At the HSE06@PBE level, Y2Se3 (Pnma) (-1% biaxial strain in the (001) plane) shows a calculated smallest direct gap of 1.140 eV.

According to mBJ, Ge2ZrTiO6 (P4/mmm) (at 8 GPa) has a calculated smallest direct gap of 2.538 eV.

As measured, unstrained BaZrS3 (distorted perovskite, Pnma) has a band gap of 1.85 eV (ceramic, optical measurement). According to GLLB-SC, perovskite BaZrS3 (Pnma) (-3% biaxial strain in the (010) plane) has a calculated smallest direct gap of 1.904 eV.

At the PBE level, Al₄As₃P (Amm2) ([001]–[010] shear strain: +5.4%) shows a calculated smallest direct gap of 1.249 eV.

At the GW (G0W0 from PBE) level, GaInSc₂Se₆ (R3) (under biaxial strain of +3% in the (0001) plane) shows a calculated smallest direct gap of 1.272 eV.

At the PBEsol level, AlAs₂Ga₅P₄ (P3m1) ([112̄0] axis strained by +1.6%, remaining dimensions unchanged) shows a calculated smallest direct gap of 0.719 eV.

According to GLLB-SC, nitratine (sodium nitrate) (under biaxial strain of -0.75% in the (0001) plane) has a calculated smallest direct gap of 5.860 eV.

Measurements on KCl (Fm-3m) find a band gap of 8.7 eV (single crystal, direct). According to GW (G0W0 from PBE), KCl (P63/mmc) has a calculated smallest direct gap of 7.808 eV.

At the PBEsol level, CaCd₂O₄Zn (Amm2) shows a calculated smallest direct gap of 0.521 eV.

At the r2SCAN level, ilmenite-type manganese metagermanate ([0001] axis strained by -3.6%, remaining dimensions unchanged) shows a calculated smallest direct gap of 2.061 eV.

According to PBEsol, Li2TaNbO6 (R3) has a calculated smallest direct gap of 3.524 eV.

At the r2SCAN+rVV10 level, Al₄As₂NP (Cm) (under biaxial strain of +3% in the (001) plane) shows a calculated smallest direct gap of 0.151 eV.

According to PBEsol, Al₂NbO₈Ta (Imm2) (using the Cr₂TaNbO₈ cell parameters) has a calculated smallest direct gap of 2.263 eV.

According to HSE06@PBE, SeTeW (P6̄m2) has a calculated smallest direct gap of 1.135 eV.

As measured, unstrained CdTe (F-43m) has a band gap of 1.56 eV (0 K). According to GW (G0W0 from LDA), cubic cadmium telluride (under biaxial strain of -1.2% in the (001) plane) has a calculated smallest direct gap of 1.149 eV.

According to PBEsol, Cl₂IK₃ (P6̄m2) (under 8 GPa) has a calculated smallest direct gap of 3.340 eV.

At the PBE+D3(BJ) level, Al₃As₂P (P3m1) (+1% equibiaxial strain in (0001), other strain components zero) shows a calculated smallest direct gap of 2.074 eV.

At the GW (G0W0 from PBE) level, cubic SrZrO3 (Pm-3m) shows a calculated smallest direct gap of 5.298 eV.

Measurements on SnO2 (P42/mnm) find a band gap of 3.6 eV (n-type). At the HSE06@PBE level, tin dioxide (SnO₂) (Fd3̄m) shows a calculated smallest direct gap of 3.234 eV.

According to vdW-DF2, Al₃N₄Sc (Cm) (under biaxial strain of +2% in the (100) plane) has a calculated smallest direct gap of 3.745 eV.

Experiment gives Cd0.5Zn0.5S0.5Se0.5 (wurtzite, P63mc) a band gap of 2.43 eV (film, 300 K, optical transmission). At the LDA level, CdSSeZn (P3m1) (ε_[0001] = -2.4%, uniaxial) shows a calculated smallest direct gap of 1.188 eV.

According to rev-vdW-DF2, CrMoO6 (P21/m) (-0.75% biaxial strain in the (001) plane) has a calculated smallest direct gap of 1.617 eV.

According to PBE, Mg₃O₂S (P3̄m1) has a calculated smallest direct gap of 0.494 eV.

Measurements on InS (Pnnm) find a smallest direct gap of 2.45 eV (single crystal, 290 K, electroreflectance). According to PBE, indium monosulfide (InS) (I4/mcm) has a calculated smallest direct gap of 0.306 eV.